Simulation summary

PET-MAD-S 1.6+D3(BJ) (machine-learned potential) gives Sr2MgZnP2F2 (P21/m) (2 + 2 superlattice) a bulk modulus of 64 GPa.

hybrid DFT (HSE06) gives CoIrNb$_{2}$Si$_{2}$ (P$\bar{4}$m2, no. 115) (superlattice period 2 + 2) a bulk modulus of 222 GPa.

DFT-PBEsol gives In$_{3}$Ni$_{4}$Sn$_{3}$ (P2/c, no. 13) (superlattice period 2 + 2) a bulk modulus of 105 GPa.

PET-OMat-S (machine-learned potential) predicts that CaCsMgRbSb$_{2}$ (Pm, no. 6) (superlattice period 2 + 2) has a bulk modulus of 18 GPa.

PET-OMat-S (machine-learned potential) gives TaSi$_{2}$ (tantalum disilicide) (Fddd, no. 70) a bulk modulus of 179 GPa. Measurements on TaSi2 (P6422) find a bulk modulus of 192.5 GPa (295 K, resonant ultrasound spectroscopy).

vdW-DF-cx gives rock salt indium antimonide (Fm$\bar{3}$m, no. 225) a bulk modulus of 53 GPa. As measured, InSb (F-43m) has a bulk modulus of 46.5 GPa (300 K, from single-crystal elastic constants).

PET-OMat-S (machine-learned potential) gives MgCoNiIn (F-43m) a bulk modulus of 112 GPa.

PET-OMAD-S+D3(BJ) (machine-learned potential) gives BaKSb (P6$_{3}$/mmc, no. 194) a bulk modulus of 28 GPa.

DFT (r2SCAN) gives CoIrLiSi (R$\bar{3}$m, no. 166) (superlattice period 2 + 2) a bulk modulus of 217 GPa.

hybrid DFT (HSE06) gives IrRhV$_{2}$ (Cmmm, no. 65) (superlattice period 1 + 1) a bulk modulus of 284 GPa.

MACE-MPA-0 (machine-learned potential) gives BCRu$_{2}$ (P$\bar{6}$m2, no. 187) (superlattice period 1 + 1) a bulk modulus of 395 GPa.

DFT-PBEsol gives BiCoGaInLa (Pmm2, no. 25) (superlattice period 2 + 2) a bulk modulus of 73 GPa.

SevenNet-l3i5 (machine-learned potential) gives CuDyOTe (P4/nmm, no. 129) a bulk modulus of 74 GPa.

MACE-MPA-0 (machine-learned potential) predicts that In$_{2}$SSe (P4/nmm, no. 129) (superlattice period 2 + 2) has a bulk modulus of 26 GPa.

MACE-MPA-0 (machine-learned potential) gives As$_{4}$BeGeHgSi (I$\bar{4}$, no. 82) (superlattice period 1 + 1) a bulk modulus of 67 GPa.

DFT-PBEsol gives Ca$_{2}$GeLaN (P4/mmm, no. 123) a bulk modulus of 70 GPa.

PET-OMat-S (machine-learned potential) gives FeNiRh$_{2}$Zr$_{8}$ (P422, no. 89) (superlattice period 1 + 1) a bulk modulus of 113 GPa.

PET-MAD-S 1.6 (machine-learned potential) gives AuPdSn$_{8}$ (P2/c, no. 13) (superlattice period 2 + 2) a bulk modulus of 55 GPa.

SevenNet-l3i5 (machine-learned potential) gives Al$_{3}$Co$_{2}$Pt$_{3}$Rh$_{4}$ (Cmmm, no. 65) (superlattice period 1 + 1) a bulk modulus of 231 GPa.

SevenNet-l3i5 (machine-learned potential) gives Co$_{8}$N (Fm$\bar{3}$m, no. 225) a bulk modulus of 175 GPa.

PET-OMat-S (machine-learned potential) gives AuFeNiPd$_{3}$ (Pmmm, no. 47) (superlattice period 1 + 1) a bulk modulus of 154 GPa.

DFT-PBEsol gives BaGe$_{2}$InPt (I4mm, no. 107) a bulk modulus of 79 GPa.

PET-OMat-S (machine-learned potential) predicts that Ge$_{2}$LaPdSi (I4mm, no. 107) has a bulk modulus of 93 GPa.

PET-OMat-S (machine-learned potential) predicts that Al$_{2}$Co$_{2}$Ga$_{2}$Mn (P4mm, no. 99) (superlattice period 1 + 1) has a bulk modulus of 135 GPa.

DFT-PBEsol gives Al$_{2}$CdTi (P4/mmm, no. 123) a bulk modulus of 106 GPa.

MACE-MPA-0 (machine-learned potential) predicts that CaGe$_{2}$N$_{2}$Sr (P2$_{1}$/m, no. 11) (superlattice period 2 + 2) has a bulk modulus of 63 GPa.

DFT-PBEsol gives CrFeInY$_{2}$ (Pmma, no. 51) (superlattice period 2 + 2) a bulk modulus of 84 GPa.

PET-OMat-S (machine-learned potential) predicts that PdTa$_{2}$ (P4/nmm, no. 129) has a bulk modulus of 186 GPa.

MACE-MPA-0 (machine-learned potential) predicts that AsIn$_{3}$P$_{2}$ (I$\bar{4}$m2, no. 119) has a bulk modulus of 64 GPa.

Stillinger-Weber (force field) gives HgS$_{2}$Zn (Cm, no. 8) a bulk modulus of 76 GPa.

PET-MAD-S 1.6 (machine-learned potential) gives Fr2ZnCdAs2 (P-6m2) (2 + 2 superlattice) a bulk modulus of 30 GPa.

DFT (r2SCAN) gives NiAs-type aluminum arsenide (P6$_{3}$/mmc, no. 194) a bulk modulus of 93 GPa. Measurements on it find a bulk modulus of 73 GPa (NiAs type, high-pressure phase, extrapolated to zero pressure, EDXD).